Calculated properties

thiogallate-type CdAl$_2$S$_4$ by r2SCAN → ε$_{elec}$ from r2SCAN 4.65
Mg$_4$Se$_3$ [P$\bar{4}$3m] by r2SCANh → calculated E$_g$ 1.24 eV
YOs$_4$B$_4$ [P4$_2$/n] by r2SCAN → atomic volume 12.6 A^3/atom
Cs$_2$KOsO$_6$ [Imm2] by r2SCAN → calculated direct gap E$_g$^dir 1.59 eV
ZrFeCo [Imma] by PBE → ΔH$_f$ -0.31 eV atom⁻¹
GdNiPb [Pnma] by r2SCAN → mass per unit volume 10.89 g/cm3, energy above the lowest-energy combination of other phases 8 meV per atom, cohesion energy 4.29 eV atom⁻¹, N(E$_F$) 0.56 per eV per atom
Sr$_2$GdRuO$_6$ [P2$_1$/c] by r2SCAN → ΔH$_f$ -2.68 eV atom⁻¹
β-NaFeO$_2$ by r2SCAN+rVV10 → largest atomic magnetic moment 3.52 μ_B, saturation magnetic polarisation J$_s$ 0.00 T, min(E$_{non}$-FM) − E$_{FM}$ -414 meV per magnetic atom; vs experiment: ordered moment 4.2 μB (β, for Fe, 290 K); NaFeO2 (R-3m): saturation moment per atom 1.25 μB (in a saturating field, pulsed-field magnetization to 25 T)
BaBe$_4$O$_5$ [Fmm2] by r2SCAN → K$_0$ 130 GPa
Sr2CrO3 [Immm] by r2SCAN+U+rVV10 → mass per unit volume 5.20 g/cm3, energy above the lowest-energy combination of other phases 4 meV per atom
Li$_3$FeP$_2$ [Pn$\bar{3}$m] by r2SCAN → ΔH$_f$ -0.54 eV atom⁻¹
LuAgSe$_2$ [P3m1] by r2SCAN → ΔH$_f$ -1.34 eV atom⁻¹
AgBe3AlTe5 [P1] by HSE06 → calculated direct gap E$_g$^dir 3.03 eV, mass per unit volume 5.23 g/cm3, energy above the lowest-energy combination of other phases 34 meV per atom
PtS$_2$ [P2$_1$/c] by HSE06 with spin-orbit coupling → HSE06 direct–fundamental gap difference including SOC 0.10 eV, spin–orbit lowering of the HSE06 gap E$_g$ 0.02 eV
c-Hf$_3$N$_4$ by PBE → calculated E$_g$ 1.03 eV; vs experiment: band gap 2.05 eV (soft X-ray absorption and emission spectroscopy)
NaSr$_2$OsO$_6$ [P2$_1$/c] by r2SCAN → atomic volume 13.4 A^3/atom
RbBeAs [C2/m] by r2SCAN+rVV10 → ΔH$_f$ -0.51 eV atom⁻¹
Na$_3$RhH$_4$ [I4/mmm], gap: HSE06, wavelength: 589, thickness: 500 by r2SCAN → calculated Kane energy at the minimum direct band gap 1.00 eV
Gd$_6$Mg$_2$Zn [P$\bar{6}$2m] by PBE → largest atomic magnetic moment 7.30 μ_B, saturation magnetic polarisation J$_s$ 0.00 T, magnitude of the spin polarization at the Fermi level 0.0 %, min(E$_{non}$-FM) − E$_{FM}$ -6 meV per magnetic atom
CePtIn [P-62m] by PBE → largest atomic magnetic moment 0.43 μ_B, saturation magnetic polarisation J$_s$ 0.00 T, magnitude of the spin polarization at the Fermi level 0.0 %, min(E$_{non}$-FM) − E$_{FM}$ -2 meV per magnetic atom
NbOF$_3$ [I4], gap: HSE06 by the Bethe-Salpeter equation (on r2SCAN's bands) → S$_1$ exciton binding energy (BSE) 2.240 eV, E(first bright exciton) − E(S$_1$) 344 meV, total oscillator strength of the first bright excitonic transition 0.14 per nm³, oscillator strength of the first bright exciton along its strongest polarization direction 0.4 per nm³, singlet–triplet energy gap ΔE$_{ST}$ 315.1 meV
AcTeI [P21/c] by r2SCAN+D4 → mass per unit volume 6.22 g/cm3, energy above the lowest-energy combination of other phases 42 meV per atom
BaReO4 [I41/a] by r2SCAN → ΔH$_f$ -2.35 eV atom⁻¹
KCoFe$_3$O$_7$ [P3] by PBE+U → ΔH$_f$ -1.54 eV atom⁻¹
Ba$_2$Ir$_3$B$_2$ [P6$_3$/mmc], non-spin-polarized by r2SCAN → ΔH$_f$ -0.39 eV atom⁻¹
LiSrP [P6$_3$/mmc] by HSE06 → calculated E$_g$ 2.08 eV
Be$_4$O(SO$_4$)$_3$ [P$\bar{4}$3m] by PBE → mass per unit volume 1.64 g/cm3, energy above the lowest-energy combination of other phases 58 meV per atom, cohesion energy 5.08 eV atom⁻¹
K$_2$Na$_2$BeP$_2$ [R$\bar{3}$m] by r2SCAN → atomic volume 27.7 A^3/atom
CrSeS [C2/m] by r2SCAN → largest atomic magnetic moment 2.79 μ_B, saturation magnetic polarisation J$_s$ 0.00 T, min(E$_{non}$-FM) − E$_{FM}$ -14 meV per magnetic atom
Li$_2$Mn$_3$CuP$_3$ [P4/nmm], transition: Néel by r2SCAN linear response → Weiss temperature from linear-response exchange parameters -3033 K
CoSe [P$\bar{3}$m1] by r2SCAN → largest atomic magnetic moment 2.06 μ_B, saturation magnetic polarisation J$_s$ 0.00 T, min(E$_{non}$-FM) − E$_{FM}$ -258 meV per magnetic atom
BiSb [Imm2] by r2SCAN+D4 → ΔH$_f$ -0.01 eV atom⁻¹